Computed values

rhombohedral CB4Cl6O in R3m, no. 160, at p = 2 GPa / HSE06+D3 / length of lattice vector a: 10.59 angstrom / unit-cell parameter c: 7.176 angstrom / mass density: 2.029 g/cm3 / average nearest-neighbor distance ⟨dNN⟩: 1.606 angstrom / d_min(Cl–first shell): 1.736 angstrom / longest center-to-vertex distance in the Cl coordination polyhedron: 1.742 angstrom; vs expt.: CB4Cl6O (R3m) at ambient pressure: a = 11.15, c = 7.586 Å (292 K, diffraction)
Ta7Mo in R-3m / r²SCAN / length of lattice vector a: 4.637 angstrom / unit-cell parameter c: 22.87 angstrom / mass density: 15.94 g/cm3 / average nearest-neighbor distance ⟨dNN⟩: 2.813 angstrom
tetragonal Pt3Ni3GeSi2 in I-4m2, no. 119, at p = 2 GPa / r²SCAN / length of lattice vector a: 3.782 angstrom / unit-cell parameter c: 17.87 angstrom / mass density: 11.56 g/cm3 / average nearest-neighbor distance ⟨dNN⟩: 2.374 angstrom / d_min(Ni–first shell): 2.343 angstrom / longest center-to-vertex distance in the Ni coordination polyhedron: 2.840 angstrom
orthorhombic In8As3Sb5 in C222, no. 21 / r²SCAN / length of lattice vector a: 3.216 angstrom / unit-cell edge length b: 8.000 angstrom / unit-cell parameter c: 32.11 angstrom / mass density: 7.045 g/cm3 / average nearest-neighbor distance ⟨dNN⟩: 2.922 angstrom / d_min(As–first shell): 2.811 angstrom
Ta2W3N5 in Amm2, +1% biaxial strain in the (001) plane / r²SCAN / length of lattice vector a: 2.917 angstrom / unit-cell edge length b: 2.918 angstrom / unit-cell parameter c: 24.93 angstrom / mass density: 15.39 g/cm3 / average nearest-neighbor distance ⟨dNN⟩: 2.209 angstrom / d_min(N–first shell): 2.188 angstrom
tetragonal strontium scandium oxide (Sr3Sc2O7) in I4/mmm, no. 139, -0.75% (001) biaxial strain / r²SCAN / length of lattice vector a: 4.070 angstrom / unit-cell parameter c: 20.89 angstrom / mass density: 4.460 g/cm3 / average nearest-neighbor distance ⟨dNN⟩: 2.187 angstrom / d_min(O–first shell): 2.035 angstrom / longest center-to-vertex distance in the O coordination polyhedron: 2.104 angstrom
tetragonal yttrium palladium selenide (YPd5Se) in P4/mmm, no. 123, under uniaxial strain of +1.5% in the [001] direction / r²SCAN / length of lattice vector a: 4.099 angstrom / unit-cell parameter c: 7.248 angstrom / mass density: 9.543 g/cm3 / average nearest-neighbor distance ⟨dNN⟩: 2.668 angstrom / d_min(Pd–first shell): 2.575 angstrom / longest center-to-vertex distance in the Pd coordination polyhedron: 2.909 angstrom
orthorhombic C4H10N2O4 in P2_12_12_1, no. 19, at p = 4 GPa / r2SCAN+D3(BJ) / length of lattice vector a: 5.353 angstrom / unit-cell edge length b: 9.507 angstrom / unit-cell parameter c: 10.90 angstrom / mass density: 1.797 g/cm3 / average nearest-neighbor distance ⟨dNN⟩: 1.090 angstrom / d_min(C–first shell): 1.087 angstrom; vs expt.: C4H10N2O4 (P212121): a = 5.593, b = 9.827, c = 11.808 Å (diffraction, on the paper's own axes)